According to r²SCAN+rVV10, Pr$_{5}$C$_{2}$Cl$_{9}$ [#2] has a bulk modulus K of 45 GPa. At the DFT-PBE level, CaIn$_{2}$As$_{2}$ [#166] shows an enthalpy of formation of -0.60 eV/atom. At the DFT-HSE06 level, Li4Ti3O8 [F222] shows a computed minimum vertical gap between the valence and conduction bands of 3.70 eV. According to DFT-PBE, Be$_{2}$CO$_{4}$ [#122] has a volumetric mass density of 3.16 g/cm³, an energy relative to competing phases of 256 meV atom⁻¹ and a crystal binding energy relative to isolated atoms of 5.86 eV/atom. According to r²SCAN+rVV10, demicheleite-(I) (BiSI) [Pnma] has an enthalpy of formation of -0.50 eV/atom. Experimentally, BiSI (Pnma) has a formation enthalpy of -121.2 kJ/mol (powder, 298 K, EMF with an ionic-liquid electrolyte). At the DFT-r2SCAN level, CaMgMnN$_{2}$ [#164] shows a site magnetic moment (max.) of 3.46 Bohr magnetons, a μ$_{0M}$ of 0.00 T and an energy gain of the FM state over the most stable alternative spin configuration of -680 meV per magnetic atom. According to DFT-r2SCAN, LiNbO3 [I4/m] has a volumetric mass density of 2.71 g/cm³, an energy relative to competing phases of 194 meV atom⁻¹ and a crystal binding energy relative to isolated atoms of 5.91 eV/atom. Experimentally, LiNbO3 (R3c) has a density of 4.64 g/cm³ (298 K). At the DFT-PBE level, MnAu$_{4}$ [#87] shows a bulk modulus K of 132 GPa. At the r²SCAN+rVV10 level, K2NiFeO4 [I-4] shows a site magnetic moment (max.) of 3.39 Bohr magnetons, a μ$_{0M}$ of 0.20 T and an energy gain of the FM state over the most stable alternative spin configuration of -413 meV per magnetic atom. At the DFT-r2SCAN level, Au2O3 [Fdd2] shows an average volume per atom of 13.2 Å^3/atom. In the lab, it shows a volume of 12.95 Å³/atom (diffraction). At the PBEsol+DMFT at 600 K, paramagnetic level, perovskite TlCrO$_{3}$ shows a largest single-axis instantaneous local moment from dynamical mean-field theory of 3.05 Bohr magnetons, a largest screened local moment along one axis from paramagnetic DMFT of 2.9 Bohr magnetons and a computed energy gap of the paramagnetic state from dynamical mean-field theory of 0.5 eV. At the DFT-PBE level, Na$_{5}$CoO$_{4}$ [#59] shows a magnetic moment of 0.40 μB per atom. At the DFT-PBE level, D019 Co$_{3}$Pt [#194] shows an average volume per atom of 12.2 Å^3/atom. At the DFT-HSE06 level, IrTeI [#156] shows a computed minimum vertical gap between the valence and conduction bands of 1.79 eV. According to DFT-HSE06, NaCaRe$_{3}$O$_{12}$ [#176] has a computed minimum vertical gap between the valence and conduction bands of 5.88 eV, a computed band gap including spin-orbit coupling of 5.83 eV, a volumetric mass density of 4.76 g/cm³ and an energy relative to competing phases of -1 meV atom⁻¹. At the DFT-r2SCAN level, Li$_{5}$Pt$_{2}$H$_{12}$ [#166] shows a H s-projected DOS at the Fermi energy of 0.044 per eV per atom of any kind.